Simulation summary

Compound  Symmetry  System  Functional  V/N [Å^3/atom]  expt.
Nb5Si3  #140  at p = 8 GPa  r2SCAN meta-GGA  16  Nb5Si3 (I4/mcm) at ambient pressure: volume = 15.91 Å³/atom (diffraction)